Within PBEsol, trigonal Mg₂B [P3̄m1] is found to have a cell volume per atom of 15.7 Å3/atom. Within r2SCAN+rVV10, trigonal SnPtS₂Se₂ [P3̄m1] is found to have an a of 3.687 Å, a lattice constant c of 11.51 Å, a ρ_calc of 6.567 g cm⁻³, a mean distance to the closest neighbouring atom of 2.543 Å and an avg. distance from Sn to its 6 NNs of 2.581 Å. Within PBEsol, tetragonal SrCa₂Zn₃ [P4/mmm] is found to have an elastic constant C33 of 53.77 GPa, an elastic constant C44 of 26.38 GPa, a directionally averaged bare plasma frequency of 5.005 eV, a Drude plasma frequency for light polarized in the basal plane of 5.274 eV, a ħω_p,c of 4.416 eV and a product of resistivity and electron mean free path, averaged over directions of 12.95 10⁻¹⁶ Ω m². Within PBEsol, rhombohedral Ti₂Se₃ [R3̄c] (+1% (0001) biaxial strain) is found to have an electronic DOS in a window of about ±0.2 eV centered on the Fermi energy of 0.789 states/eV per atom, an energy relative to the unstrained structure of 1.390 meV per atom and an average of the two in-plane principal stresses (tension taken as positive) of 1.180 GPa. Within SCAN+rVV10, SiO2 [P21] (at 16 GPa) is found to have a cell volume per atom of 10.6 Å3/atom. In experiments on SiO2 (P3221) at ambient pressure, the volume is 12.55 Å³/atom (diffraction). orthorhombic BaGa₂S₂Te₂ [Cccm] was studied in PBEsol+D3(BJ), where its reciprocal of the direction-averaged inverse hole effective mass equals 0.643 m0. tetragonal IrIn₂ [I4/mcm] was studied in PET-OMat-S (machine-learned potential), where its minimum optical phonon frequency ω_min at the Γ point (imaginary modes negative) equals 66.71 1/cm. monoclinic InBiS₂ [P2/c] was studied in OFR2, where its electronic DOS in a window of about ±0.2 eV centered on the Fermi energy equals 0.134 states/eV per atom. tetragonal Ga₃NAs₂ [I4̄m2] (+0.5% (001) biaxial strain) was studied in PET-OMat-S (machine-learned potential), where its energy relative to the unstrained structure equals 0.413 meV per atom and its average of the two in-plane principal stresses (tension taken as positive) equals 0.690 GPa. cubic AgTeF₆ [Fm3̄m] was studied in PBEsol (remark: without LO-TO splitting), where its top zone-centre optical mode equals 457 1/cm. Within r2SCAN, tetragonal BaZnTiSe₄ [P4/nbm] is found to have a minimum optical phonon frequency ω_min at the Γ point (imaginary modes negative) of 25.47 1/cm, a direction-averaged optical dielectric constant of 5.344, a long-wavelength index of refraction (isotropic average) of 2.312 and a birefringence (ne − no) of 0.131. Within r2SCAN, Ir3Si2Al [P4/mmm] is found to have a minimum optical phonon frequency ω_min at the Γ point (imaginary modes negative) of 25.15 1/cm. Within r2SCAN, monoclinic Mo₂SiGe₃ [Cm] is found to have an a of 8.738 Å, a lattice constant b of 3.289 Å, a lattice constant c of 6.585 Å, a ρ_calc of 8.293 g cm⁻³, a mean distance to the closest neighbouring atom of 2.632 Å and an angle β between the conventional lattice vectors a and c of 112.1 degrees. Within PET-OMat-S (machine-learned potential), cubic BaPt₄Cd [F4̄3m] is found to have a heat of formation of -0.47 eV/atom. Within vdW-DF2, orthorhombic NiAu₂CuSn₂ [Immm] (uniaxial strain ε = +0.75% along [001]) is found to have an electronic DOS in a window of about ±0.2 eV centered on the Fermi energy of 0.558 states/eV per atom. Within SevenNet-0 (machine-learned potential), rhombohedral InAl₃PSb₃ [R3m] is found to have a minimum optical phonon frequency ω_min at the Γ point (imaginary modes negative) of 34.87 1/cm. Within r2SCAN, orthorhombic LuRhPt [Imma] is found to have a heat of formation of -0.98 eV/atom. Within LDA, V3S2Se4 [P-3m1] is found to have an electronic DOS in a window of about ±0.2 eV centered on the Fermi energy of 0.728 states/eV per atom, a spin polarisation of the electronic states near the Fermi level of 4.13 % and a largest local magnetic moment (spin contribution) of 0.554 μB. rhombohedral Li₂Pb₂PSb [R3m] was studied in SevenNet-0 (machine-learned potential), where its heat of formation equals -0.22 eV/atom. Within HSE06, rhombohedral Na₂SiTeO₆ [R3] (remark: doubtful: it includes the strain energy of another functional's geometry) is found to have a heat of formation of -1.84 eV/atom. monoclinic Al₄NPAs₂ [Pm] (at the lattice parameters of Ga₄NPAs₂) was studied in MACE-MPA-0 (machine-learned potential), where its minimum optical phonon frequency ω_min at the Γ point (imaginary modes negative) equals 79.37 1/cm. Within PET-MAD-S 1.6 (machine-learned potential), Mg2Pt3Zn3 [Amm2] is found to have a heat of formation of -0.68 eV/atom. orthorhombic BaPtGaSn₂ [Imm2] was studied in MACE-MPA-0 (machine-learned potential), where its Hill-averaged shear modulus GH equals 23.13 GPa, its E_VRH equals 60.69 GPa, its isotropic Poisson ratio (VRH) equals 0.312, its longitudinal wave velocity of the polycrystalline aggregate equals 3.227 km s⁻¹, its vt (polycrystal) equals 1.688 km s⁻¹ and its elastic-constant Debye temperature TD equals 189.4 K. monoclinic K₂AuLiS₂ [C2/m] was studied in r2SCAN, where its CBM effective mass equals 0.55 m0. Within WC, hexagonal ZrCuGe [P6₃/mmc] is found to have an electronic DOS in a window of about ±0.2 eV centered on the Fermi energy of 0.409 states/eV per atom. trigonal Hf₂Se₃Te [P3m1] (uniaxial strain ε = -1.5% along [11̄00]) was studied in HSE06+D3(BJ), where its electronic DOS in a window of about ±0.2 eV centered on the Fermi energy equals 0.125 states/eV per atom, its energy relative to the unstrained structure equals 1.882 meV per atom and its uniaxial stress (tension positive) equals -1.683 GPa. Within HSEsol, orthorhombic TiTa₂C₂ [Immm] is found to have a B0 of 249 GPa. Within rev-vdW-DF2, HfZrTi2S8 [P3m1] (remark: doubtful: the gap is so narrow that the bands may be inverted) is found to have a CBM effective mass of 0.82 m0. Within r2SCAN, Mg3Sn3Zn2O8 [P4mm] is found to have a cell volume per atom of 12.8 Å3/atom. orthorhombic Cd₃Zn₂Se₂Te₃ [Imm2] (-1% (010) biaxial strain) was studied in PBEsol, where its cell volume per atom equals 28.7 Å3/atom. tetragonal Mg₂HfZrAu₄ [P4/mmm] (at the lattice parameters of Mg₂HfZrRh₄) was studied in LDA, where its electronic DOS in a window of about ±0.2 eV centered on the Fermi energy equals 0.411 states/eV per atom. monoclinic MgCd₂BeS₄ [Pm] was studied in PET-MAD-S 1.6 (machine-learned potential), where its cell volume per atom equals 21.7 Å3/atom.